L21 Ru2FeSn by r2SCAN+rVV10 → maximum atomic magnetic moment μ_max 3.34 μB, μ_0M_s 0.86 T, modulus of the electron spin polarization P(EF) 11 %, ferromagnetic stabilization energy relative to the lowest competing magnetic order 45 meV per magnetic atom [experiment: ordered moment = 3.16 μB (for Fe, at 15 K, by neutron diffraction, on a powder), saturation moment per atom = 0.825 μB (Heusler, 77 K, in a field of 7 kOe)]
Pd2CuCd [P4/mmm] by DFT (r2SCAN) → formation energy per atom -0.3 eV/atom
Nb2Tc [I4/mmm] by DFT (r2SCAN) → formation energy per atom -0.3 eV/atom
NdTl [Pm-3m] by DFT (r2SCAN) → formation energy per atom -0.5 eV/atom
TiCuSiAs [P4/nmm] by r2SCAN+rVV10 → formation energy per atom -0.5 eV/atom
K2CoS2 [Ibam] by r2SCAN+rVV10 → atomic volume 25 Å³ per atom
sodium hydroxide [R-3] by DFT (PBE) → atomic volume 14 Å³ per atom [experiment: NaOH (P21/m): volume = 10.98 Å³/atom (diffraction)]
NiIrZnAl [R3m] by DFT (r2SCAN) → calculated bandgap 0.0 eV